First-principles data

Q: What does HSE06@PBE give for GaAlAsSb (space group P3m1) (on the lattice of GaAlPSb)?
A: The computed band gap is 1.15 eV.

Q: What does DFT (PBE) give for hexagonal ZrB₂ (space group P6/mmm) (keeping the AlB₂ lattice)?
A: The computed band gap is 0.00 eV.

Task: estimate the DFT (LDA) result for a freestanding sheet of PbSeO₃.
Answer: ionization energy 6.24 eV

Task: estimate the DFT (PBEsol) result for K5PS4Cl2 (space group Amm2).
Answer: lowest optical phonon at the zone centre (negative if imaginary) 41.16 cm⁻¹, mean electronic relative permittivity 2.956 and long-wavelength refractive index (mean over directions) 1.719

Task: estimate the DFT (PBE) result for monoclinic SnHfS₄ (space group C2/m) (remark: doubtful: it includes the strain energy of another functional's geometry).
Answer: energy of formation -0.91 eV/atom

Q: What does DFT (PBE) give for body-centered tetragonal ZnO?
A: The shear modulus (Hill average) is 34.71 GPa, the Young's modulus (Hill average) is 94.93 GPa, the elastic constant C11 is 144.7 GPa, the elastic constant C12 is 92.63 GPa and the elastic constant C13 is 103.3 GPa.
In experiments on ZnO (P63mc), the Young's modulus is 124 GPa (298 K). In experiments on ZnO (hexagonal, P63mc), the shear modulus is 45 GPa (polycrystal, 293 K).

Q: What does PBEsol+D3(BJ) give for monoclinic H₄MgZnO₄ (space group C2/m)?
A: The computed band gap is 2.90 eV.

Task: estimate the DFT (PBEsol) result for cubic TlKNa₂F₆ (space group Fm3̄m).
Answer: energy of formation -2.20 eV/atom

Task: estimate the rev-vdW-DF2 result for trigonal MoWSe₃Te (space group P3m1) ([112̄0] axis strained uniaxially by -2.25%).
Answer: mean transverse strain 0.420 %

Task: estimate the DFT (r2SCAN) result for cubic perovskite CsCaBr3 (space group Pm-3m) (remark: doubtful).
Answer: hole mass (harmonic mean over directions) 1.390 m_e

Task: estimate the rev-vdW-DF2 result for trigonal Sn₂SSe₂Te (space group P3m1).
Answer: density 5.762 g/cm³, mean distance to the nearest neighbour 2.788 Å, lattice constant a 3.862 Å, lattice constant c 12.38 Å and mean distance from the Sn site to its 6 nearest neighbours 2.951 Å

Task: estimate the DFT (PBEsol) result for trigonal Al₃P₂As (space group P3m1) ([0001] axis strained uniaxially by +1%) (remark: without LO-TO splitting).
Answer: top optical phonon 428 cm-1

Q: What does DFT (PBE) give for cubic Mn₂LiS₄ (space group Fd3̄m) (remark: doubtful)?
A: The density of states within about 0.4 eV of the Fermi level is 0.489 states/eV per atom and the spin polarisation near the Fermi level is -66.64 %.

Q: What does SevenNet-l3i5+D3(BJ) (machine-learned potential) give for orthorhombic ordered In₀.₅Al₀.₅As (space group Pmn2₁)?
A: The volume is 25.6 Å³/atom.

Q: What does DFT (r2SCAN) give for cubic RuSi (space group Fm3̄m)?
A: The energy of formation is 0.06 eV/atom.
As measured, RuSi (phase not stated) has a formation enthalpy of -67 kJ/mol, or -0.347 eV/atom (298 K).

Task: estimate the PET-OMAD-S (machine-learned potential) result for PbGe (space group F-43m).
Answer: volume 31.6 Å³/atom

Task: estimate the PBE+D3(BJ) result for trigonal WSeS (space group P3̄m1) ([11̄00] axis strained uniaxially by +2.4%).
Answer: hole mass (harmonic mean over directions) 0.698 m_e, energy relative to the unstrained cell 6.788 meV/atom and uniaxial stress, positive in tension 4.868 GPa

Task: estimate the DFT (LDA) result for Cs4HfSnCl12 (space group R-3m).
Answer: energy of formation -2.17 eV/atom

Q: What does MACE-MPA-0 (machine-learned potential) give for orthorhombic Ti₃TaSi₂Ge₂ (space group Pmmm) (-4.5% biaxial strain in (100), no Poisson relaxation)?
A: The energy relative to the unstrained cell is 68.63 meV/atom and the mean in-plane stress, positive in tension is -17.26 GPa.

Task: estimate the DFT (PBE) result for monoclinic Al₃AgNa₂O₆ (space group C2/c) (remark: doubtful: it includes the strain energy of another functional's geometry).
Answer: energy of formation -2.26 eV/atom

Task: estimate the DFT (PBEsol) result for rhombohedral Cd₄PtAuLi₂ (space group R3m).
Answer: volume 17.2 Å³/atom

Task: estimate the SCAN result for rhombohedral ScCuO₂ (remark: doubtful).
Answer: hole mass (harmonic mean over directions) 0.982 m_e

Q: What does DFT (PBE) give for hexagonal MgCaGeSe₃ (space group P6̄)?
A: The lowest optical phonon at the zone centre (negative if imaginary) is -140.4 cm⁻¹.

Q: What does DFT (LDA) give for Mg2Cd3Zn3O8 (space group P3m1) (+2.4% uniaxial strain along [0001])?
A: The computed band gap is 0.30 eV.

Task: estimate the PET-OMat-S (machine-learned potential) result for Ba3ZrTi2O9 (space group P4mm) (+1.2% uniaxial strain along [100]).
Answer: energy relative to the unstrained cell 1.076 meV/atom and uniaxial stress, positive in tension 2.128 GPa

Task: estimate the DFT (PBEsol) result for orthorhombic MgBaOS (space group Cmcm).
Answer: bulk modulus 60 GPa

Task: estimate the DFT (r2SCAN) result for VW3 (space group Cmmm) (+2.4% biaxial strain in the (010) plane).
Answer: density of states within about 0.2 eV of the Fermi level 0.464 states/eV per atom, mean Fermi velocity 5.912 10⁵ m/s and mean in-plane stress, positive in tension 9.717 GPa

Task: estimate the DFT (PBE) result for Ca3LaFe8 (space group P-4m2).
Answer: volume 18.8 Å³/atom

Q: What does DFT (PBE) give for orthorhombic ordered WS₁.₅Te₀.₅ (space group Imm2) (remark: doubtful: the gap is so narrow that the bands may be inverted)?
A: The hole mass (harmonic mean over directions) is 1.399 m_e.

Q: What does DFT (PBEsol) give for cubic perovskite RuBaO₃ (space group Pm3̄m)?
A: The volume is 12.6 Å³/atom.
In experiments on RuBaO3 (R-3m), the volume is 13.78 Å³/atom (diffraction).

Q: What does vdW-DF-cx give for rhombohedral ordered Ge₀.₆₂₅Si₀.₃₇₅ (space group R3m) (biaxially strained by +3% in the (0001) plane) (remark: doubtful: the gap is so narrow that the bands may be crossed or inverted)?
A: The computed smallest direct gap is 0.132 eV.

Q: What does DFT (PBE) give for ScAlO3 perovskite (space group Pnma) (-1.2% biaxial strain in the (001) plane)?
A: The lattice constant a is 5.200 Å, the lattice constant b is 7.211 Å, the lattice constant c is 5.015 Å, the density is 4.236 g/cm³, the mean distance to the nearest neighbour is 1.938 Å and the shortest distance from Al to its first shell of neighbours is 1.898 Å.
As measured, ScAlO3 (Pnma) has a = 5.232, b = 7.204, c = 4.937 Å (diffraction, on the paper's own axes). As measured, unstrained ScAlO3 (perovskite, Pnma) has a density of 4.28 g/cm³.